First-principles data

- MgMn₂O₄ (#36): GGA-PBE maximum atom-resolved spin moment 3.056 Bohr magnetons
- Sr₂Fe₂Ni₅F₁₈ (#2): r²SCAN maximum atom-resolved spin moment 3.690 Bohr magnetons
- wurtzite CrSe: HSE maximum atom-resolved spin moment 3.945 Bohr magnetons [experimental value: CrSe (P63/mmc): ordered moment 2.9 μB (powder, for Cr, in the basal plane, neutron diffraction)]
- MnZnSe₂ (#12): LDA maximum atom-resolved spin moment 4.450 Bohr magnetons